Computed values

KAg2InCl6 (R3) by r2SCAN+rVV10 shifted to the HSE06 gap -> long-wavelength refractive index 1.83, ion-clamped dielectric constant 3.33, index of refraction at 589 nm 1.86, birefringence in the long-wavelength limit 0.004, optical anisotropy Δn (589 nm) 0.004, Abbe's number 29
Sc3SiC (P4/mbm) by r2SCAN meta-GGA -> ħω_p (intraband, unscreened) 2.98 eV, minimum unscreened plasma energy over polarizations 2.91 eV, lowest bulk plasmon energy 15.53 eV, solar absorptance αs (opaque) 55 %, visible light transmittance of a 10 nm film 29 %, hyperbolic bandwidth 0.00 eV
Zr3Cu2In3 (P-62m) by r2SCAN meta-GGA -> reflectivity (450 nm) 48 %, reflectivity (550 nm) 55 %, reflectivity (633 nm) 53 %, reflectivity (650 nm) 54 %
SrY2Ir2 (I4/mmm) by r2SCAN meta-GGA -> nearest-neighbour Ir–Ir distance 2.55 Å, dNN(Y–Ir) 2.87 Å, dNN(Sr–Ir) 3.54 Å
β-ethanedioic acid by r2SCAN+rVV10 -> volume 8.9 Å³ per atom [experiment: volume 9.65 Å³/atom (192 K, diffraction)]
Cr2PdAu6 (C2/m) by r2SCAN meta-GGA -> elastic constant C46 -2.0 GPa
PdPt2Sn6 (P-3m1) by r2SCAN meta-GGA (remark: metallic, and in good metals electrons carry most of the heat) -> bulk-to-shear modulus ratio 3.59, longitudinal acoustic velocity 3.75 km/s, transverse acoustic velocity 1.69 km/s, average acoustic velocity 1.91 km/s, Debye temperature (ΘD) 200 K, minimal lattice thermal conductivity (k_min) 0.50 W/(m K)
BaNdCuO2(BO3) (P4bm) by HSE06 hybrid DFT (remark: 4f levels left out) -> calculated band-gap energy 2.84 eV
CH6O8P2Pu (P21/c) by r2SCAN+rVV10 -> hole effective mass along a direction 17° from [101] 6.5 m₀, effective mass of holes at 20° to the a-axis 32 m₀, hole mass along the b-axis 32 m₀
InSn2Bi (I4/mmm) by r2SCAN+rVV10 -> average Bader volume per In atom 26.1 Å^3, average Bader volume per Sn atom 29.3 Å^3, average Bader volume per Bi atom 32.5 Å^3
Sr4RhZn3 (Pmm2) by r2SCAN meta-GGA -> Vzz at the Rh nucleus 3.55 ×10²¹ V/m², asymmetry parameter of the electric field gradient at Rh 0.30
Ba2Pt4ZnGa3 (P-4m2) by r2SCAN meta-GGA -> bulk resistivity times mean free path along the axis where the product is largest 30.3 ×10⁻¹⁶ Ω m²
CaHf(AsO4)2 (C2/m) by r2SCAN meta-GGA -> average net Bader charge per Ca atom 1.68 e, average net Bader charge per Hf atom 2.81 e, average net Bader charge per As atom 2.87 e, average net Bader charge per O atom -1.28 e
CuV2Se4 (Fd-3m) by r2SCAN meta-GGA -> magnetization 0.26 T, spin polarization at the Fermi level 80 %
C10H14Cl2CoN2O2 (P-1) by r2SCAN+rVV10 -> elastic constant C11 42.6 GPa, elastic constant C12 14.8 GPa, elastic constant C13 7.9 GPa, elastic constant C22 39.4 GPa, elastic constant C23 8.2 GPa, elastic constant C33 42.8 GPa
Mg3Cu4 (I4/mmm) by r2SCAN meta-GGA -> average net Bader charge per Mg atom 1.31 e, average net Bader charge per Cu atom -0.98 e